Compound  Space group  Case  Method  Result  observed
InBi2NaO6  P3  temperature: 300  DFT-r2SCAN  lattice thermal conductivity in its best direction at 300 K by the Boltzmann equation in r2SCAN 2.20 W/(m K); mean lattice thermal conductivity with one isotope of each element at 300 K by the Boltzmann equation in r2SCAN 2.08 W/(m K); share of the heat-carrying phonons' scattering that is by four-phonon collisions at 300 K by the Boltzmann equation in r2SCAN 8 %; free path beyond which half of the heat is carried at 300 K by the Boltzmann equation in r2SCAN 41.5 nm  -
BiTaO4  P2/c  -  r²SCAN, on the structure from HSE06  electronic permittivity in r2SCAN 5.71  -
Cs2GeI3Cl  Cmc21  -  DFT-HSE06  computed band gap 2.33 eV  -
NaAlGeSe4  I222  -  r²SCAN+rVV10  density 3.95 g/cm³; energy above competing phases -6 meV/atom; cohesive energy 3.65 eV/atom  -
CuSrSb  P-6m2  -  DFT-r2SCAN  formation energy -0.80 eV/atom  -
Ni2BeZn2  I4/mmm  -  phonons alone in r²SCAN, at 300 K  mean free path of electrons at 300 K in r2SCAN 18.2 nm  -
TlNa7Se2  I4/mmm  -  r²SCAN+rVV10  formation energy -0.76 eV/atom  -
Li6SrSi  R-3m  -  DFT-r2SCAN  net magnetic moment 0.00 μB/atom  -
NbCu2KS4  P2  -  r²SCAN+rVV10  computed band gap 2.02 eV  -
AlBe2CuTe4  I-4  -  r²SCAN+rVV10  formation energy -0.42 eV/atom  -
Sn2SeS  Pmc2_1  -  DFT-r2SCAN  mean electron effective mass 0.22 m_e  -
Ba2Cd  I4/mcm  -  DFT-r2SCAN  volume 47.8 Å³/atom  Ba2Cd (I4/mmm): volume = 46.23 Å³/atom (diffraction)
NbOF3  Cmcm  -  r²SCAN+rVV10  lowest optical vibration 67 cm⁻¹; highest vibration at Γ, with the longitudinal shift 1030 cm⁻¹; total width of the hyperbolic ranges 740 cm⁻¹  -
In2ZrSc3N2  P3m1  -  anisotropic Eliashberg theory in PBEsol  superconducting temperature by anisotropic Eliashberg theory 0.0 K  -
ZnCa  Pm-3m  -  DFT-PBE  net magnetic moment 0.00 μB/atom  -
ZrMnGe  Pnma  -  DFT-r2SCAN  computed band gap 0.00 eV  -